B2NP (P-4m2); r2SCAN meta-GGA; calculated electronic band gap 1.48 eV
CaSeO4 (I-4); MACE-MPA-0 (machine-learned potential) (remark: doubtful: it relaxed to a cell whose proportions differ from the given one's by over 8%); lowest zone-center optical phonon frequency (negative if imaginary) 57.70 cm-1
IrPbKH6 (P3m1); r2SCAN meta-GGA; static relative permittivity 22.3
Cu3SbSe4 (I-42m); PET-OMat-S (machine-learned potential); volume per atom 23.3 Å³/atom; vs lab value: volume 22.59 Å³/atom (diffraction)
SnIn2MgO6 (R3), ε_[1-100] = +0.5%, uniaxial; HSE06 hybrid DFT; calculated minimum direct energy gap 3.497 eV
RbCsTe (F-43m); WC (remark: without LO-TO splitting); highest Γ-point phonon frequency 79 cm-1
LiAsCO (Cmcm); DSH; calculated electronic band gap 3.57 eV
Sn3SiGe4 (R3m); vdW-DF-cx (remark: doubtful: it includes the strain energy of another functional's geometry); heat of formation 0.10 eV/atom
Al2ZnCuY (I4mm); MACE-MPA-0 (machine-learned potential); volume per atom 18.1 Å³/atom
HgBaKAs (F-43m); LDA (VWN); calculated electronic band gap 0.66 eV
Al4GeHfO10 (Amm2); HSE06+BSE; 589 nm refractive index with excitonic contributions included 1.882
Ti4GaC2Se (P-6m2); DFT (PBEsol); elastic constant C33 297.5 GPa; elastic constant C44 128.9 GPa; Poisson's ratio (Voigt–Reuss–Hill average) 0.190; polycrystalline longitudinal elastic wave velocity vl 7.538 km s⁻¹; transverse elastic wave velocity in the polycrystal 4.662 km s⁻¹; Debye characteristic temperature from elastic data 647.5 K
Pb4SSe2Te (R3m); DFT (PBEsol) (remark: doubtful); electron effective mass m* 0.11 m0
In3NSb2 (I-4m2); HSE06 hybrid DFT; density of states within about 0.2 eV of the Fermi energy 0.109 states/eV per atom
CuTi2Ge (P4/mmm), under biaxial strain of +1% in the (001) plane, other dimensions fixed; HSEsol (remark: doubtful: differences from other cells or methods may come from unequal k-meshes, smearings or other settings; without LO-TO splitting); highest Γ-point phonon frequency 336 cm-1
Sn2TiZrHf4 (I4/mmm); DFT-LDA (remark: doubtful: it includes the strain energy of another functional's geometry); ΔE_mix vs. I4/mmm Zr5TiSn2 and I4/mmm Hf5TiSn2 5.105 meV/atom
Zn2Mg2Se3Te (C2); DFT (PBEsol); mass density 4.396 g/cm³; average nearest-neighbour interatomic distance 2.501 Å; a-axis length 13.06 Å; unit-cell edge length b 5.931 Å; c-axis lattice parameter 5.922 Å; β angle of the conventional unit cell 116.4 °
Co3Ni (Pm-3m); DFT (PBEsol); volume per atom 10.4 Å³/atom
Zn3PbSe2Te2 (Cm); PET-OMat-S (machine-learned potential); heat of formation -0.34 eV/atom
Zn5Sr (P6/mmm), same cell size and shape as SrPt5; vdW-DF-cx; density of states within about 0.2 eV of the Fermi energy 0.370 states/eV per atom
CaRu2Sb2 (I4/mmm); r2SCAN meta-GGA; lowest zone-center optical phonon frequency (negative if imaginary) 104.1 cm-1; ab-plane electron-phonon resistivity at 300 K 29.72 micro-ohm cm; phonon resistivity ρph parallel to c at T = 300 K 15.90 micro-ohm cm; electron-phonon coupling strength λ 0.251; mean free path of electrons at 300 K 9.929 nm
Li2NaAs (R3m); DFT-LDA (remark: doubtful: the gap is so narrow that the bands may be inverted); harmonic mean of the directional hole effective masses 0.223 m0
SnTlScBr6 (P312), ε_[1-100] = -1.5%, uniaxial; HSE06 hybrid DFT; calculated electronic band gap 3.49 eV
Nb3V (P4/mmm); WC; volume per atom 16.5 Å³/atom